First-principles data

As measured, Al2ZnSe4 (I-4) has a volume of 23.58 Å³/atom (diffraction). Within DFT (PBE), Al2ZnSe4 in I-4 is found to have a V/N of 25 Å³ per atom. Na2Bi2S3Se in Imm2 was studied in PET-OMat-S (machine-learned potential), where its V/N equals 25 Å³ per atom.